DFT results

At the HSE06 level, Si$_{8}$Te$_{7}$S in R3m shows a theoretical E$_{g}$ (with SOC) of 0.12 eV.
At the PBE0 level, Hf$_{7}$SiO$_{16}$ in P1 shows a theoretical E$_{g}$ (with SOC) of 6.85 eV, a density of 9.44 g/cm³ and a ΔE vs. competing phases of 98 meV/atom.
At the HSE06 level, MgGa$_{10}$O$_{16}$ in R3m shows a theoretical E$_{g}$ (with SOC) of 4.11 eV.
According to HSE06, Bi24Sb2O41 in P222 has a theoretical E$_{g}$ (with SOC) of 2.37 eV.
At the HSE06 (with r2SCAN's spin-orbit coupling added) level, alpha-Bi2O2(SeO3) in Aem2 (gap: HSE06, wavelength: 589, thickness: 500) shows a theoretical E$_{g}$ (with SOC) of 3.72 eV and a theoretical direct–fundamental bandgap difference ΔE$_{g}$ with spin-orbit coupling (SOC) of 0.10 eV.
At the HSE06 level, Zr$_{3}$TiGe$_{4}$O$_{12}$ in Pm shows a theoretical E$_{g}$ (with SOC) of 3.81 eV, a density of 4.85 g/cm³ and a ΔE vs. competing phases of 182 meV/atom.
Measurements on Bi2OS2 (P4/nmm) find a band gap of 0.99 eV (tetragonal layered, CeOBiS2 type, powder, diffuse reflectance). At the r2SCAN level, Bi$_{2}$OS$_{2}$ in P4/nmm (temperature: 300, carriers: holes, doping: 19) shows a theoretical E$_{g}$ (with SOC) of 0.44 eV.
According to r2SCAN's bands with HSE06's correction to the gap (with spin-orbit coupling), chalcopyrite MgGeAs$_{2}$ (temperature: 900, carriers: electrons, doping: 19) has a theoretical E$_{g}$ (with SOC) of 1.52 eV.
In experiments on NaBiO3 (R-3), the band gap is 2.53 eV. According to r2SCAN's bands with HSE06's correction to the gap (with spin-orbit coupling), ilmenite NaBiO$_{3}$ (temperature: 600, carriers: holes, doping: 19) has a theoretical E$_{g}$ (with SOC) of 2.81 eV.
According to HSE06, In$_{7}$AlP$_{8}$ in F$\bar{4}$3m has a theoretical E$_{g}$ (with SOC) of 1.67 eV.
According to r2SCAN's bands with HSE06+D3's correction to the gap (with spin-orbit coupling), AlBe2AgTe4 in #121 (temperature: 900, carriers: electrons, doping: 19) has a theoretical E$_{g}$ (with SOC) of 2.10 eV.
At the r2SCAN's bands with HSE06's correction to the gap (with spin-orbit coupling) level, chalcopyrite MgSnP$_{2}$ (temperature: 900, carriers: electrons, doping: 19) shows a theoretical E$_{g}$ (with SOC) of 2.12 eV.
At the r2SCAN's bands with HSE06's correction to the gap (with spin-orbit coupling) level, SrZnOSe in P6$_{3}$mc (temperature: 600, carriers: holes, doping: 19) shows a theoretical E$_{g}$ (with SOC) of 3.15 eV.
According to HSE06 (with r2SCAN's spin-orbit coupling added), Pb$_{4}$La$_{2}$O$_{7}$ in P$\bar{1}$ (gap: HSE06, wavelength: 589, thickness: 500) has a theoretical E$_{g}$ (with SOC) of 3.21 eV and a theoretical direct–fundamental bandgap difference ΔE$_{g}$ with spin-orbit coupling (SOC) of 0.00 eV.
According to HSE06, CdZn$_{7}$Se$_{8}$ in F$\bar{4}$3m has a theoretical E$_{g}$ (with SOC) of 2.01 eV, a density of 5.23 g/cm³ and a ΔE vs. competing phases of 11 meV/atom.